Fe substituting for Ru in SrRu2GeP (space group I4mm) (1 in 10) was studied in SevenNet-l3i5 (machine-learned potential), where its substitution energy equals 0.5 eV.
the (100) Ta<sub>6</sub>VFe surface (space group I4/mmm, #139) (8.9 Å film) was studied in DFT-PBEsol, where its surface energy γ equals 2.7 J/m^2.
A neutral gold-on-nickel antisite (Au<sub>Ni</sub>) in AuNiBi<sub>2</sub> (space group P-3m1, #164) (36-atom cell, from the pure elements) was studied in PET-OMat-S (machine-learned potential), where its defect formation energy equals 0.1 eV.
Within hybrid DFT (HSE06), the (100) Ag<sub>2</sub>GeSSe<sub>2</sub> surface (space group Cmc2<sub>1</sub>, #36) (12.1 Å film) is found to have a valence band maximum below the vacuum level of 6.0 eV.
Experiment gives Si3N4 (P31c) an optical gap of 5.6 eV (powder, diffuse reflectance edge). Within DSH, alpha-Si3N4 (space group P31c) is found to have a computed widest band gap in the vicinity of the Fermi level of 7.297 eV and a computed ε(lowest unoccupied) − ε(highest occupied) of 7.297 eV.
Within DFT (LDA), a neutral Sc vacancy (site 1 of 2) in Sc2SbTe (space group R3m) (28-atom cell, from the pure elements) (remark: doubtful: it includes the strain energy of another functional's geometry) is found to have a defect formation energy of 2.0 eV.
Within DFT-PBEsol, the (100) LiBaBi surface (space group P4/nmm, #129) (12.4 Å film) is found to have a valence band maximum below the vacuum level of 2.9 eV.
A neutral vacancy on the hafnium sublattice (V<sub>Hf</sub>) (site 3 of 3) in Hf<sub>6</sub>NbC<sub>7</sub> (space group R-3m, #166) (42-atom cell, from the pure elements) was studied in DFT-PBEsol, where its defect formation energy equals 9.9 eV.